Mg6SiSnGe (#44) ((010) in-plane biaxial strain of +2.4%) was studied in HSEsol (remark: doubtful: the step to a band edge, which was taken from another method's bands, may not hold here), where its calculated minimum vertical band gap equals 0.523 eV.
3C-AlN ((110) in-plane biaxial strain of +0.8%) was studied in PBE, where its calculated minimum vertical band gap equals 3.831 eV. Experiment gives AlN (F-43m) a smallest direct gap of 5.93 eV (film, spectroscopic ellipsometry).